Computed values

Q: What does r2SCAN give for ordered In0.5Ga0.5Se in No. 23 (+2.4% biaxial strain in the (001) plane)?
A: The longest distance from Ga to its first shell of neighbours is 3.464 Å and the strain normal to the (001) plane is -1.764 %.

Task: estimate the GFN1-xTB (tight binding) result for SnSi2 in No. 8 (+1.2% uniaxial strain along [100]).
Answer: volume 24.9 Å³ per atom

Q: What does PBE give for Nb2CaSr3O9 in No. 164?
A: The volume is 14.6 Å³ per atom.

Q: What does PBEsol give for PdNiAu2Sn4 in P-3m1 (-1.2% biaxial strain in the (0001) plane)?
A: The lattice constant a is 4.079 Å, the lattice constant c is 10.97 Å, the density is 10.86 g/cm³, the mean distance to the nearest neighbour is 2.657 Å, the shortest distance from Sn to its first shell of neighbours is 2.612 Å and the longest distance from Sn to its first shell of neighbours is 2.799 Å.

Q: What does CHGNet 0.3.0 (machine-learned potential) give for RuSr2O2S2 in No. 139 (+0.75% biaxial strain in the (110) plane)?
A: The energy relative to the unstrained cell is 0.706 meV/atom and the mean in-plane stress, positive in tension is 0.810 GPa.

Task: estimate the HSE06 result for high quartz (SiO2) (+4.5% uniaxial strain along [1-100]).
Answer: calculated smallest direct gap 7.498 eV
In the lab, unstrained SiO2 (P42/mnm) shows an optical gap of 8.75 eV (single crystal, 290 K, optical absorption threshold).

Q: What does PET-MAD-S 1.6 (machine-learned potential) give for galena (PbS) in Fm-3m (+2.4% uniaxial strain along [001])?
A: The volume is 27.3 Å³ per atom.
Experimentally, unstrained PbS (Fm-3m) has a volume of 26.06 Å³/atom (250 K, diffraction).

Task: estimate the PBE+U result for Fe2Li2TeO6 in No. 12.
Answer: volume 11.5 Å³ per atom

Q: What does PBE give for ReBaO3 in No. 186 (+2% biaxial strain in the (0001) plane, other dimensions held)?
A: The density of states within about 0.2 eV of the Fermi level is 0.488 states/eV per atom.

Q: What does PET-MAD-S 1.6 (machine-learned potential) give for In2O3 in No. 12?
A: The volume is 13.2 Å³ per atom.
In the lab, In2O3 (R-3c) shows a volume of 12.61 Å³/atom (diffraction).

Q: What does PET-OMAD-S (machine-learned potential) give for ordered In0.75Ga0.25Sb in No. 215?
A: The volume is 33.0 Å³ per atom.

Q: What does PBE give for MoNb2CN2 in No. 156?
A: The volume is 10.8 Å³ per atom.

Q: What does LDA give for MnPtSb in No. 119 (remark: not the ground state)?
A: The formation energy is -0.10 eV per atom.

Task: estimate the LAK result for AlBP2 in R3m.
Answer: calculated band gap 1.19 eV

Task: estimate the PBEsol result for Y3Sc2InN6 in Cm (-1.5% biaxial strain in the (010) plane).
Answer: lattice constant a 16.88 Å, lattice constant b 3.361 Å, lattice constant c 5.702 Å, density 6.049 g/cm³, mean distance to the nearest neighbour 2.283 Å and shortest distance from In to its first shell of neighbours 2.314 Å

Task: estimate the PBEsol result for TaNbW2Se8 in Pm.
Answer: formation energy -0.43 eV per atom

Task: estimate the MACE-MPA-0 (machine-learned potential) result for Al4NP2As in No. 160.
Answer: bulk modulus 96 GPa

Task: estimate the PBE result for ZrMg4N4 in No. 215 (+1.5% biaxial strain in the (001) plane).
Answer: lowest optical phonon at the zone centre (negative if imaginary) 192.4 cm⁻¹ and mean electronic relative permittivity 5.901

Task: estimate the PET-OMAD-S (machine-learned potential) result for SnSi5 in No. 10.
Answer: formation energy 0.08 eV per atom

Task: estimate the r2SCAN result for W4TaCN4 in No. 187 (remark: doubtful: the k-mesh, or the interpolation on it, may be too coarse).
Answer: density of states within about 0.2 eV of the Fermi level 0.369 states/eV per atom

Task: estimate the r2SCAN result for Ga2Ca in No. 191 (started as P-3m1) (remark: doubtful: it includes the strain energy of another functional's geometry).
Answer: formation energy -0.54 eV per atom
In the lab, Ga2Ca (P63/mmc) shows a formation enthalpy of -116 kJ/mol (give or take 0.05, at 298 K, by liquid-gallium solution calorimetry).

Task: estimate the EAM (force field) result for Pd5CoFe2 in No. 123 (+1.5% biaxial strain in the (100) plane).
Answer: energy relative to the unstrained cell 5.369 meV/atom and mean in-plane stress, positive in tension 4.152 GPa

Task: estimate the r2SCAN result for GeSiO4 in P2 (-1.5% uniaxial strain along [001], other dimensions held).
Answer: lowest optical phonon at the zone centre (negative if imaginary) 66.23 cm⁻¹, mean electronic relative permittivity 2.659 and long-wavelength refractive index (mean over directions) 1.631

Task: estimate the HSE06 result for tetragonal ZrOS in No. 129 (+2% biaxial strain in the (001) plane).
Answer: calculated band gap 1.78 eV

Q: What does PBE give for wurtzite ZnSe in No. 186 (+0.8% uniaxial strain along [0001])?
A: The lattice constant a is 4.043 Å, the lattice constant c is 6.705 Å, the density is 5.051 g/cm³, the mean distance to the nearest neighbour is 2.485 Å, the shortest distance from Zn to its first shell of neighbours is 2.485 Å and the longest distance from Zn to its first shell of neighbours is 2.500 Å.
In experiments on unstrained ZnSe (wurtzite, P63mc), a = 4.003, c = 6.54 Å and the density is 5.266 g/cm³.

Q: What does PBE give for BeZnO2 in P3m1 (+1.5% biaxial strain in the (0001) plane)?
A: The energy relative to the unstrained cell is 3.140 meV/atom and the mean in-plane stress, positive in tension is 3.662 GPa.

Q: What does PBE+D3(BJ) give for MoNbS4 in No. 187?
A: The formation energy is -1.08 eV per atom.

Task: estimate the PBE+D3 result for ordered InAs0.5Sb0.5 in No. 115.
Answer: bulk modulus 45 GPa

Task: estimate the PBE result for a free-standing 2D crystal of FeNiPBr (remark: doubtful).
Answer: work function 4.74 eV

Q: What does PBEsol give for VTaO5 in No. 10 (at 10 GPa)?
A: The hole mass (harmonic mean over directions) is 2.030 m_e.

Q: What does PBE give for FeCrSb2 in No. 164?
A: The calculated band gap is 0.00 eV.

Q: What does PBEsol give for ordered Sc0.75Al0.25N in No. 166 (+1.5% biaxial strain in the (10-10) plane, other dimensions held)?
A: The mean distance to the nearest neighbour is 2.183 Å, the shortest distance from Al to its first shell of neighbours is 2.113 Å and the longest distance from Al to its first shell of neighbours is 2.146 Å.